First-principles data

## PbSb2O6-type strontium metaantimonate (P-31m)
r2SCAN results
density: 5.42 g/cm³
energy above competing phases: -104 meV/atom
cohesive energy: 4.74 eV/atom

## Al3Ga2Pd3Si (Imm2)
r2SCAN results
share of sunlight that a flat surface absorbs: 22 %
plasmonic quality −ε1/ε2 at 532 nm: 1.03
reflectance at 532 nm: 58 %
transmittance of daylight through a film 10 nm thick: 59 %
contrast of the reflectance between polarisations at 532 nm: 8 points

## RbBr3 (rubidium tribromide) (R-3m)
r2SCAN+rVV10 results
magnetic moment: 0.0 μB per atom

## NaBaP (P-62m)
r2SCAN results
electronic permittivity by r2SCAN: 7.29

## NiThSi (P63/mmc)
r2SCAN results
volume: 19 Å³ per atom

## Zr4CN3 (P4/mmm)
r2SCAN results
volume: 12 Å³ per atom

## RhCoLi2S4 (P-3m1)
r2SCAN results
formation energy: -0.9 eV per atom

## KAlO2 (potassium aluminate) (Ima2)
r2SCAN results
volume: 14 Å³ per atom
experiment: KAlO2 (Pbca): volume = 14.35 Å³/atom (diffraction)

## TiThGe3 (P63/mmc)
r2SCAN results
volume: 20 Å³ per atom

## LiCs2PS4 (C2/c), temperature: 300
r2SCAN results
lattice thermal conductivity in its best direction at 300 K by the Boltzmann equation in r2SCAN: 0.71 W/(m K)
mean lattice thermal conductivity with one isotope of each element at 300 K by the Boltzmann equation in r2SCAN: 0.56 W/(m K)
share of the heat-carrying phonons' scattering that is by four-phonon collisions at 300 K by the Boltzmann equation in r2SCAN: 18 %
free path beyond which half of the heat is carried at 300 K by the Boltzmann equation in r2SCAN: 5.4 nm

## Ni3Zn2Si4 (P-3m1)
r2SCAN results
volume: 13 Å³ per atom

## Cu2AsPS2 (C2221)
r2SCAN results
static dielectric constant: 15

## AuNiSr4 (P21/c)
r2SCAN results
volume: 37 Å³ per atom

## Al2LaSi2 (P-3m1)
PBEsol results
density: 3.89 g/cm³
states at Fermi level: 0.38 per eV per atom

## CsPd2Se3 (R-3m)
HSE06 results
computed least direct gap: 1.34 eV

## ZrCl3 (zirconium trichloride) (P63/mcm)
r2SCAN results
share of sunlight that a flat surface absorbs: 69 %
plasmonic quality −ε1/ε2 at 633 nm: 0.00
reflectance at 633 nm: 36 %
contrast of the reflectance between polarisations at 633 nm: 76 points